DFT-LDA predicts that rutile TiO$_2$ [P4$_2$/mnm, #136] has a cell volume per atom of 10.1 Å³ per atom. As measured, it has a volume of 10.41 Å³/atom (diffraction). PET-OMat-S (machine-learned potential) predicts that TiW$_2$CN$_2$ [P3m1, #156] has a cell volume per atom of 10.3 Å³ per atom. rVV10 gives SnO [Pca2$_1$, #29] (at 6 GPa) a cell volume per atom of 16.4 Å³ per atom. As measured, SnO (P4/nmm) at ambient pressure has a volume of 18.13 Å³/atom (296 K, diffraction). PET-OMAD-S (machine-learned potential) gives Pb$_3$Se$_2$Te [P$\bar{3}$m1, #164] a cell volume per atom of 30.0 Å³ per atom. optB88-vdW gives LaSe2 [Immm] (+1.5% biaxial strain in the (010) plane) a cell volume per atom of 30.3 Å³ per atom. HSE06+D3(BJ) gives BiInSe$_3$ [R3m, #160] a cell volume per atom of 25.7 Å³ per atom. r2SCAN+SOC gives InGeGaTe3 [I4mm] (-1% biaxial strain in the (100) plane) a cell volume per atom of 27.9 Å³ per atom. GGA-PBEsol gives Zn9Al2Ga [P-1] a cell volume per atom of 14.9 Å³ per atom. MACE-MPA-0 (machine-learned potential) predicts that CdBi$_3$N [Pm$\bar{3}$m, #221] has a cell volume per atom of 25.3 Å³ per atom. SCAN+rVV10 predicts that monoclinic As$_2$Te$_3$ (+2% biaxial strain in the (001) plane) has a cell volume per atom of 29.2 Å³ per atom. As measured, unstrained As2Te3 (C2/m) has a volume of 28.47 Å³/atom (diffraction). GGA-PBEsol predicts that GaAlPSb [I2$_1$2$_1$2$_1$, #24] has a cell volume per atom of 24.3 Å³ per atom. r2SCAN+SOC gives Rh4CuAl5 [P-6m2] a cell volume per atom of 13.9 Å³ per atom. GGA-PBEsol gives WC-type NbN (-1% biaxial strain in the (10-10) plane) a cell volume per atom of 10.5 Å³ per atom. In experiments on unstrained NbN (P-6m2), the volume is 10.44 Å³/atom (diffraction). SevenNet-0 (machine-learned potential) predicts that Cs2Cd2F4BrCl [I4mm] has a cell volume per atom of 27.4 Å³ per atom. mBEEF gives Ca$_3$Si$_5$ [P$\bar{6}$2m, #189] a cell volume per atom of 22.7 Å³ per atom. GGA-PBEsol gives InAl3N4 [R3m] (+2.4% biaxial strain in the (0001) plane) a cell volume per atom of 12.1 Å³ per atom.